DFT results

In the lab, SiC (P3m1) shows a volume of 10.33 Å³/atom (diffraction). 36H-silicon carbide was studied in HSE, where its volume equals 10.3 Å³/atom.